First-principles data

Calculations on monoclinic Sc₃PuS₆ in P2₁/m with DFT (r2SCAN) yield a calculated least direct gap of 0.62 eV and a calculated band gap with spin-orbit coupling of 0.35 eV.

With r²SCAN+rVV10, we obtain for orthorhombic C₉H₁₁ClCuN₆ in Pmn2₁ a mean Bader charge (Cu) of 1.13 e, a mean Bader charge (C) of 0.61 e, a mean Bader charge (N) of -1.32 e, a mean Bader charge (H) of 0.18 e and a mean Bader charge (Cl) of -0.76 e.

Calculations on monoclinic C₁₄H₁₉NO₄ in P2₁ with r²SCAN+rVV10 yield an electrons per atom (filled shells, N 2p) of 3.7 and a band centre from the valence band top (filled shells, N 2p) of -5.25 eV.

Calculations on orthorhombic MgPdIn in Pnma with DFT (r2SCAN) yield a mean Bader charge (Mg) of 1.56 e, a mean Bader charge (Pd) of -1.50 e and a mean Bader charge (In) of -0.05 e.

With DFT (r2SCAN), we obtain for monoclinic LaWO₄Br in C2/m a nearest neighbours (W–O) of 1.76 Å, a nearest neighbours (La–O) of 2.44 Å and a nearest neighbours (La–Br) of 3.03 Å.

Calculations on cubic TmCu₄Ag in F-43m with DFT (r2SCAN) yield a plasma frequency of 4.01 eV, a rms Fermi velocity of 3.87 ×10⁵ m/s and a resistivity times mean free path of 13.6 ×10⁻¹⁶ Ω m².

Calculations on monoclinic Tl₃Sn₂TaSe₆ in C2/m with r²SCAN+rVV10 yield a mean Bader charge (Tl) of 0.55 e, a mean Bader charge (Sn) of 1.01 e, a mean Bader charge (Ta) of 1.87 e and a mean Bader charge (Se) of -0.92 e.

Calculations on Sc6SnSi2Se3 in C2/m with DFT (r2SCAN) yield an interband ε2 (0.5 eV) of 21, an interband ε2 (0.75 eV) of 17, an interband ε2 (1 eV) of 17, an interband ε2 (1.25 eV) of 18, an interband ε2 (1.5 eV) of 18 and an interband ε2 (2 eV) of 13.

Calculations on monoclinic LaYO₂Se in P2₁/m with r²SCAN shifted to the HSE06 gap yield a refractive index at 589 nm (perpendicular to the bc plane) of 2.24, a refractive index at 589 nm (along b) of 2.28 and a refractive index at 589 nm (along c) of 2.36.

Calculations on Ni8GaB2 in C2/m with DFT (r2SCAN) yield a field gradient Vzz (Ga) of 2.54 ×10²¹ V/m², a field gradient's asymmetry (Ga) of 0.80, a quadrupole coupling size (Ga) of 10.5 MHz, a highest NQR line (Ga) of 5.79 MHz, a field gradient Vzz (B) of 0.35 ×10²¹ V/m² and a field gradient's asymmetry (B) of 0.58.

Calculations on Heusler alloy Ru₂TiGe with HSE06 + SOC yield an electron density of states mass of 1.0 m_e, an effective density of conduction states at 300 K of 2.7e+19 per cm³, a hole mass of 0.23 m_e, a hole density of states mass of 0.40 m_e and an effective density of valence states at 300 K of 6.4e+18 per cm³.

With r²SCAN shifted to the HSE06 gap, we obtain for Na6MgO4 in P63mc an onset of direct absorption at 1 per μm of 3.80 eV, a calculated onset above band gap of 0.04 eV, an onset of direct absorption at 10 per μm of 4.24 eV, a direct absorption at 589 nm of 0.00 per μm and an efficiency of an ideal solar cell 0.5 μm thick by direct absorption of 0.3 %.

With r²SCAN+rVV10, we obtain for C12H26Cl2N2O2 in P-1 a volume of 8 Å³ per atom. Experiment gives it a volume of 8.47 Å³/atom (173 K, diffraction).

Calculations on C8H15ClFNO4 in P-1 with r²SCAN+rVV10 yield an electrons per atom (filled shells, C 2p) of 2.6, a band centre from the valence band top (filled shells, C 2p) of -4.51 eV, an electrons per atom (filled shells, H 1s) of 0.7, a band centre from the valence band top (filled shells, H 1s) of -4.81 eV, an electrons per atom (filled shells, O 2p) of 4.4 and a band centre from the valence band top (filled shells, O 2p) of -3.14 eV.

Calculations on Mg3Zn8In in P3m1 with DFT (r2SCAN) yield a reflectance (450 nm) of 83 %, a reflectance (550 nm) of 83 %, a reflectance (633 nm) of 81 % and a reflectance (650 nm) of 81 %.

With hybrid DFT (HSE06), we obtain for orthorhombic SrCuCmSe₃ in Cmcm a calculated least direct gap of 2.20 eV and a calculated band gap with spin-orbit coupling of 1.81 eV.